First-principles data

| Crystal | Space group | Theory | Heat of formation [eV atom⁻¹] | measured |
|---|---|---|---|---|
| FrAlSi2O6 | C2221 | DFT-r2SCAN | -3.01 | - |
| Hg5Sn2F12 | P-1 | r2SCAN+rVV10 | -2.02 | - |
| NaLi₄Sb | P6/mmm | DFT-r2SCAN | -0.40 | - |
| KBi2CuS4 | Cm | r2SCAN+rVV10 | -0.63 | - |
| CoZnSn2 | P-3m1 | DFT-r2SCAN | 0.05 | - |
| La₆Ge₂I₅Br₂ | C2/m | r2SCAN+rVV10 | -1.59 | - |
| Na₄WMo₃O₁₄ | Cmc2₁ | r2SCAN+rVV10 | -2.25 | - |
| Mg₃Ge | Fm3̄m | DFT-PBEsol | -0.01 | - |
| K₂MoAs₂ | R3̄ | DFT-r2SCAN | -0.28 | - |
| Nd₆Ti₈O₂₅ | Cmc2₁ | DFT-r2SCAN | -3.51 | - |
| indium monotelluride | Fm3̄m | DFT-PBE | -0.29 | InTe (I4/mcm): formation enthalpy = -17.2 kcal/mol, or -0.373 eV/atom (298 K) |
| RhCdZn | P4/mmm | DFT-r2SCAN | -0.25 | - |
| ZnSe₆ | C2 | r2SCAN+rVV10 | -0.15 | - |
| LiYPb | Pnma | DFT-r2SCAN | -0.68 | - |
| potassium hexafluoroaurate | R3̄ | r2SCAN+rVV10 | -1.73 | - |
| YTh2Se4 | C2/m | r2SCAN+rVV10 | -1.93 | - |
| 3R-zirconium dichloride | - | vdW-DF3-opt2 | -1.92 | ZrCl2 (phase not stated): formation enthalpy = -502 kJ/mol, or -1.734 eV/atom (298.15 K) |
| AcTc₂Ru₂Ge₂ | Cmmm | DFT-r2SCAN | -0.49 | - |
| titanium triselenide | P2₁/m | r2SCAN+rVV10 | -0.97 | - |
| GaIBr₄Cl₄ | P1 | rev-vdW-DF2 | -0.52 | - |
| Al₈C₃N₄ | R3̄m | r2SCAN+rVV10 | -0.88 | - |
| TaIn3 | I4/mmm | DFT-r2SCAN | 0.16 | - |
| NOClF₂ | Pm | DFT-r2SCAN | -0.48 | - |
| Nb₅Pt₃ | C2 | DFT-PBE | -0.48 | - |
| AgMoO₂(AsO₄) | Pca2₁ | r2SCANh | -1.42 | - |
| BaAg₃Sb₂ | P6/mmm | DFT-r2SCAN | -0.22 | - |
| Ca₄Bi₂Te₃Br₂ | P3̄m1 | optB86b-vdW | -1.47 | - |
| Na3PO2S2 | Cm | r2SCAN+rVV10 | -1.72 | - |
| CuTh₅PO₉ | P3̄m1 | DFT-r2SCAN | -3.67 | - |
| chalcostibite copper antimony disulfide | - | DFT-r2SCAN | -0.32 | formation enthalpy = -126.9 kJ/mol (powder, 298 K, EMF with a Cu+ solid electrolyte) |
| Mg4NF5 | Cmmm | r2SCAN+rVV10 | -3.10 | - |
| Hf₂Ni | I4/mcm | DFT-r2SCAN | -0.32 | - |